Compound & Symmetry & Theory & V/N [Å³/atom] & measured \\
\hline
MgAl$_2$O(BO$_3$)$_2$ & P-31c & hybrid DFT (HSE06) & 12 & - \\
Be$_{11}$SiB$_2$C$_4$ & P-4m2 & DFT (r2SCAN) & 7 & - \\
Ag$_2$SnGeSe$_4$ & I222 & r2SCAN+rVV10 & 25 & - \\
Fr$_4$Sb$_2$S$_5$ & Cm & r2SCAN+rVV10 & 37 & - \\
NiMn2Cr2Se6 & P-3m1 & r2SCAN+rVV10 & 19 & - \\
AgCuF$_3$ & C2/c & DFT (r2SCAN) & 12 & - \\
LuCu$_5$S$_4$ & Pm & DFT (r2SCAN) & 17 & - \\
Li$_3$TlI$_4$ & Pmn2$_1$ & DFT (PBE) & 39 & - \\
SrWO$_4$ & I-42m & hybrid DFT (HSE06) & 17 & - \\
Zn(OH)F & Pnma & r2SCAN+rVV10 & 9 & volume = 9.38 Å³/atom (diffraction) \\
NiGaO(AsO$_4$) & C2/c & r2SCAN+U & 11 & - \\
anti-Ruddlesden-Popper Ca$_4$P$_2$O & - & vdW-DF-cx & 21 & - \\
MnCoP & P-62m & DFT (r2SCAN) & 11 & MnCoP (Pnma): volume = 11.64 Å³/atom (diffraction) \\
Ba2SiTe4 & P21/m & DFT (PBE) & 38 & - \\
hexagonal KZn₄Sb₃ & P-6m2, hexagonal & DFT (PBE) & 28 & - \\
K$_2$PdH$_4$ & I4/mmm & DFT (r2SCAN) & 19 & - \\
monoclinic Tl₂AgGaF₆ & C2/m, monoclinic & DFT (r2SCAN) & 16 & - \\
Ca$_2$YMoO$_6$ & P2$_1$/c & r2SCAN+U & 13 & - \\
Ruddlesden-Popper Sr$_3$Fe$_2$O$_6$ & - & hybrid DFT (HSE06) & 14 & - \\
LiTaS$_3$ & C2/m & DFT (r2SCAN) & 18 & - \\
NaZn$_2$AlO$_4$ & I-4 & hybrid DFT (HSE06) & 12 & - \\
TaNiSi & P-62m & DFT (PBE) & 14 & - \\
LiLa$_2$RuO$_6$ & R-3 & DFT (r2SCAN) & 12 & LiLa2RuO6 (P21/c): volume = 12.20 Å³/atom (diffraction) \\
ThGeO4 & I41/a & DFT (r2SCAN) & 13 & ThGeO4 (I41/amd): volume = 14.24 Å³/atom (diffraction) \\